cubic Na3Bi / DFT (PBEsol) / a 7.602 Å / density 4.203 g cm⁻³ / average nearest-neighbor distance 3.292 Å [observed: Na3Bi (hexagonal, P63/mmc): density = 3.7 g/cm³ (calculated density)]
MoTe2, 2D slab, uniaxially strained by +6% along a shortest lattice vector / DFT (PBE) / E(ε) − E(0) 25.91 meV per atom / σ_2D (uniaxial, tensile positive) 3.624 N/m
Fe2CoCu in I4/mmm / PET-OMat-S (machine-learned potential) / incompressibility 157 GPa
Li8Ca3Co4 in Fm-3m / DFT (PBE) / E_f 0.30 eV atom⁻¹
Ca2MgNiO6 in P4/mmm / DFT (PBEsol) / density of states within about 0.2 eV of the Fermi energy 0.629 states/eV per atom / spin polarization near the Fermi level -68.65 %
NbAl5 in P6322, under uniaxial strain of +1.6% in the [0001] direction, other dimensions fixed / PET-MAD-S 1.6 (machine-learned potential) / lowest zone-centre optic mode frequency (negative when imaginary) 119.3 cm⁻¹
InTe-II, pressure: 0.5 GPa / r2SCAN meta-GGA / V/N 29.9 Å^3/atom [observed: InTe (Fm-3m) at ambient pressure: volume = 29.22 Å³/atom (diffraction)]
Hf2Zr2C3N in R-3m, (0001) biaxial strain, ε = -2.4% / DFT (PBE) / V/N 12.2 Å^3/atom
TiSiC2 in P3m1 / DFT (PBE) / hole effective mass (harmonic mean over directions) 0.762 m0
VFeCoGe in F-43m / SevenNet-l3i5 (machine-learned potential) / E_f -0.26 eV atom⁻¹
FeCoS2 in R-3m / DFT-LDA (remark: doubtful: it includes the strain energy of another functional's geometry) / E_f -0.27 eV atom⁻¹
K in Im-3m / optB88-vdW / incompressibility 7 GPa [observed: bulk modulus = 3.1 GPa (isothermal, static compression)]
Zn6S5Se in P-4m2, +4.5% strain applied along the [110] axis / HSE06@PBE / computed band-gap energy 2.96 eV
FeCoPtNi5 in P4/mmm, -1.2% uniaxial strain along [110] / DFT (PBE) / density of states within about 0.2 eV of the Fermi energy 1.170 states/eV per atom / spin polarization near the Fermi level -67.55 % / largest local magnetic moment (spin contribution) 2.874 μ_B / E(ε) − E(0) 1.506 meV per atom / uniaxial stress (+ tensile, − compressive) -3.363 GPa
Mg6ZnS7 in R-3m, +0.75% uniaxial strain along [0001] / MACE-MPA-0 (machine-learned potential) / V/N 17.7 Å^3/atom
NbMo3S7Se in Pm, -1.5% biaxial strain in the (001) plane / GFN1-xTB (tight binding) (remark: doubtful: it relaxed to a cell whose proportions differ from the given one's by over 8%) / density of states within about 0.4 eV of the Fermi energy 0.382 states/eV per atom / E(ε) − E(0) 3.952 meV per atom / half-trace of the in-plane stress tensor (compression negative) -2.686 GPa